[r2SCAN+rVV10] YBi₂SbTe₆ in Pm: volume per atom = 34.5 A^3/atom
[r2SCANh] VO(PO4) in Cmcm: volume per atom = 12.7 A^3/atom [observed: VO(PO4) (Pnma): volume = 11.87 Å³/atom (diffraction)]
[r2SCAN] CaPt₃P₂F₂ in C2/m: E_form = -1.83 eV atom⁻¹
[r2SCAN] Ca₂La₂O₅ in P-1: E_form = -3.42 eV atom⁻¹
[r2SCAN+U] Ti₃SiO₆ in Pbcm: max. atomic moment = 1.08 μB, magnetic polarization J = 0.00 T
[r2SCAN] MnFeGe in P-3m1: max. atomic moment = 3.74 μB, magnetic polarization J = 0.50 T, absolute DOS spin polarization at EF = 23 %, min(E_non-FM) − EFM = -26.2 meV per magnetic atom
[r2SCAN] MnCoRu₆ in Pmm2: volume per atom = 13.3 A^3/atom
[HSE06] Ge₂TeO₆ in P-31m: calculated energy band gap = 3.06 eV
[r2SCAN+rVV10] Cr₂SnSe₅ in C2/m: D_calc = 5.68 g cm⁻³, energy relative to the most stable decomposition products = 10 meV/atom, energy of cohesion = 3.74 eV atom⁻¹
[derived from the RPA on the volume (on r2SCAN's orbitals)] Si₂O₃NH in P3₁: theoretical density from the RPA equilibrium volume = 2.49 g cm⁻³
[r2SCAN+rVV10] cubic Na₃SbSe₄, (3 2 1) facet: specific surface energy = 0.45 J m-2
[r2SCAN] TaFe₂Rh in P3m1: D_calc = 11.70 g cm⁻³, energy relative to the most stable decomposition products = 162 meV/atom, energy of cohesion = 5.79 eV atom⁻¹, DOS at EF = 0.76 per eV per atom
[r2SCAN] Gd₃Nb₄O₃ in P2₁/m: magnetic moment = 0.00 μ_B/atom
[r2SCAN] Sc₃InN₄ in Pm-3m: D_calc = 5.41 g cm⁻³, energy relative to the most stable decomposition products = 89 meV/atom, energy of cohesion = 5.77 eV atom⁻¹
[r2SCAN] InZr₃N₅ in Pm: calculated energy band gap = 1.27 eV
[r2SCAN] Fe2AlIrO6 in Pnnm: volume per atom = 10.4 A^3/atom
[r2SCAN] GaSbSe in Pm, (010) surface: ionisation energy = 5.01 eV
[r2SCAN+DMFT at 600 K with a fixed double counting, paramagnetic] NiPd₃Cu₂ in Cmmm, double counting: fixed, bands: r2scan, kelvin: 600: charge gap of the paramagnetic DMFT solution = 0.0 eV, max. long-lived local moment mz (DMFT, PM phase) = 0.70 μB, largest single-axis instantaneous local moment from dynamical mean-field theory = 1.05 μB
[r2SCAN+rVV10] NaFeSe₂ in P1: max. atomic moment = 3.45 μB, magnetic polarization J = 0.00 T, min(E_non-FM) − EFM = -392 meV per magnetic atom
[r2SCAN] Ti4Mn4AlH2 in Cmcm: E_form = -0.28 eV atom⁻¹
[r2SCAN+U] MgMnScO₄ in P2₁2₁2₁: E_form = -2.98 eV atom⁻¹
[r2SCAN] AlBN₂ in Cmc2₁: magnetic moment = 0.00 μ_B/atom
[r2SCAN] CoNi₆Ga in P4/mmm, (1 0 1) facet: specific surface energy = 2.30 J m-2
[r2SCAN+rVV10] LaYNi2Te5 in C2: volume per atom = 25.4 A^3/atom